First-principles data

PBEsol predicts that carlinite (dithallium sulfide) has a volume of 28.3 Å³ per atom. When it is measured, the volume is 28.71 Å³/atom (diffraction).

BEEF-vdW gives K₂EuSiSe₅ [P2₁/c, monoclinic] a volume of 30.2 Å³ per atom. Experimentally, K2EuSiSe5 (P21/c) has a volume of 28.44 Å³/atom (171 K, diffraction).

HSEsol predicts that zinc telluride (ZnTe) [F4̄3m, cubic] has a C33 of 74.5 GPa, a C44 of 34.2 GPa and a C66 of 34.2 GPa. In experiments on it, the C44 is 30.8 GPa (cubic).

optB88-vdW gives hercynite (ferrous aluminate) (remark: in its own antiferromagnetic order) a magnetic moment per atom of 0.00 μ_B/atom.